DFT results

tetragonal InGa5P6 (P-4m2) / DFT-r2SCAN (remark: without LO-TO splitting) / highest phonon wavenumber at q = 0 (without LO–TO splitting): 385 1/cm
CdZn3Hg2S5Se (Cm), +2.4% biaxial strain in the (001) plane / DFT-PBEsol (remark: without LO-TO splitting) / highest phonon wavenumber at q = 0 (without LO–TO splitting): 307 1/cm
K2NiF4-type Rb2MgF4 (I4/mmm), +1% uniaxial strain along [100] / DFT-PBEsol (remark: without LO-TO splitting) / highest phonon wavenumber at q = 0 (without LO–TO splitting): 418 1/cm
VO (R-3m) / DFT-PBEsol (remark: without LO-TO splitting) / highest phonon wavenumber at q = 0 (without LO–TO splitting): 395 1/cm
1T-vanadium ditelluride (P-3m1), ε_biax = -4.5% in the (0001) plane / DFT (LDA) (remark: without LO-TO splitting) / highest phonon wavenumber at q = 0 (without LO–TO splitting): 332 1/cm
ReNi5 (Cmmm) / MACE-MPA-0 (machine-learned potential) (remark: without LO-TO splitting) / highest phonon wavenumber at q = 0 (without LO–TO splitting): 254 1/cm
rhombohedral Li3AuCl4 (R3m) / DFT-r2SCAN (remark: without LO-TO splitting) / highest phonon wavenumber at q = 0 (without LO–TO splitting): 430 1/cm
hexagonal boron phosphide (P-6m2), uniaxial ε_[1-100] = -3%, ε⊥ = 0 / r2SCAN+rVV10 (remark: without LO-TO splitting) / highest phonon wavenumber at q = 0 (without LO–TO splitting): 1049 1/cm [lab value: unstrained BP (zinc blende, F-43m): highest zone-centre phonon 794 cm⁻¹ (300 K, Raman scattering)]